{"compound": "LaYBC₂", "space_group": "I4mm", "system": "(100) facet, film thickness 9.4 Å", "method": "PBEsol", "computed E_gap [eV]": 0.0}
{"compound": "Ca3VN3", "space_group": "Cmcm", "system": "(001) surface, 12.5 Å film", "method": "HSE06", "computed E_gap [eV]": 0.9}
{"compound": "Sr₃RhIn₃Sn₂", "space_group": "P6̄2m", "system": "(101̄0) facet, film thickness 13.3 Å", "method": "r²SCAN+SOC", "computed E_gap [eV]": 0.0}
{"compound": "Mn2Co3Al", "space_group": "Cmmm", "method": "PBEsol", "computed E_gap [eV]": 0.0}
{"compound": "CaBi₂O₄", "space_group": "Fdd2", "system": "(010) facet, film thickness 8.9 Å", "method": "HSE06", "computed E_gap [eV]": 3.3}
{"compound": "KAsF6", "space_group": "R-3m", "system": "(11-20) surface, 7.5 Å film", "method": "r2SCAN", "computed E_gap [eV]": 6.7}
{"compound": "Ba₂NiO₄", "space_group": "I4/mmm", "system": "(001) facet, film thickness 6.4 Å", "method": "r²SCAN+rVV10", "computed E_gap [eV]": 0.0}
{"compound": "BeZnSnGeP4", "space_group": "I-4", "method": "HSE12s", "computed E_gap [eV]": 1.8}
{"compound": "CuInGa₃", "space_group": "P2₁/m", "system": "(010) facet, film thickness 3.9 Å", "method": "LDA", "computed E_gap [eV]": 0.0}
{"compound": "Ca6NiSb2", "space_group": "P-62m", "system": "(10-10) surface, 14.2 Å film", "method": "HSE06", "computed E_gap [eV]": 0.0}
{"compound": "Sb₂OS₂", "space_group": "Cmc2₁", "system": "(110) facet, film thickness 11.1 Å", "method": "vdW-DF-cx", "computed E_gap [eV]": 1.5}
{"compound": "Ir₂RhAl₄", "space_group": "P2/m", "method": "PBEsol", "computed E_gap [eV]": 0.0}
{"compound": "AuBiTe", "space_group": "P2₁3", "system": "(001) facet, film thickness 10.3 Å", "method": "HSE12s", "computed E_gap [eV]": 0.3}
{"compound": "PoSbBr", "space_group": "P3m1", "system": "ultrathin sheet, 1 layer thick", "method": "HSE06+D3(BJ)", "computed E_gap [eV]": 1.6}
{"compound": "Mg₃BeGe₄P₈", "space_group": "C2", "method": "evGW@r²SCAN", "computed E_gap [eV]": 2.0}
{"compound": "ScInS₂", "system": "(112̄0)-oriented film, approximately 7 Å thick, indexed in the ordered unit cell, with Te on the outermost S sites", "method": "HSE06", "computed E_gap [eV]": 1.4}
{"compound": "Ni₂CuAl₅", "space_group": "R3m", "system": "(112̄0) facet, film thickness 4.2 Å", "method": "HSE06", "computed E_gap [eV]": 0.0}
{"compound": "CaCd₂TeO₆", "space_group": "R3", "method": "HSE06", "computed E_gap [eV]": 3.4}
{"compound": "Fr3FeF6", "space_group": "Fm-3m", "system": "(110) surface, 6.8 Å film", "method": "HSE06", "computed E_gap [eV]": 5.3}
{"compound": "Zr₄NbPd₃", "system": "(110)-oriented film, ~7 Å thick, outermost Pd replaced by Ag", "method": "PBEsol", "computed E_gap [eV]": 0.0}
{"compound": "Co₂HfGe₂", "space_group": "Fmmm", "method": "HISS+SOC", "computed E_gap [eV]": 0.0}
{"compound": "Ca₂ScPd₃", "system": "(101)-oriented film, approximately 10 Å thick, indexed in the ordered unit cell, with La on the outermost Ca sites", "method": "HSE06", "computed E_gap [eV]": 0.0}
{"compound": "NbCo", "space_group": "P6₃/mmc", "method": "LDA", "computed E_gap [eV]": 0.0}
{"compound": "HfTiTaPd", "space_group": "P4mm", "system": "(110) facet, film thickness 11.4 Å", "method": "HISS", "computed E_gap [eV]": 0.0}
{"compound": "K₂RbTlCd₂Si₂S₈", "space_group": "P222", "method": "mBJ", "computed E_gap [eV]": 3.9}
{"compound": "Nb₂Ru", "space_group": "I4/mmm", "system": "(001) facet, film thickness 4.8 Å", "method": "HSE06", "computed E_gap [eV]": 0.0}
{"compound": "TiMnRhCo", "space_group": "F4̄3m", "method": "PBEsol+DMFT", "computed E_gap [eV]": 0.0}
{"compound": "Mg4Pd5Au", "space_group": "P4/mmm", "method": "r²SCAN+rVV10", "computed E_gap [eV]": 0.0}
{"compound": "La₄PAs₃", "space_group": "Cmmm", "method": "HSE06", "remark": "doubtful: the gap is so narrow that the bands may be crossed or inverted", "computed E_gap [eV]": 0.0}
{"compound": "Hf₂SnSe₆", "space_group": "P3̄1m", "system": "ultrathin sheet, 3 ML", "method": "r²SCAN+D3(BJ)", "computed E_gap [eV]": 0.4}
{"compound": "BaCu₂Se₂", "space_group": "P3̄m1", "method": "PBEsol+D3", "remark": "doubtful: the gap is so narrow that the bands may be crossed or inverted", "computed E_gap [eV]": 0.1, "observed": "BaCu2Se2 (Pnma): band gap 1.63 eV (diffuse reflectance)"}
{"compound": "Hf₆In₂N", "space_group": "P3̄m1", "system": "(101̄0) facet, film thickness 10.8 Å", "method": "HSE06", "computed E_gap [eV]": 0.0}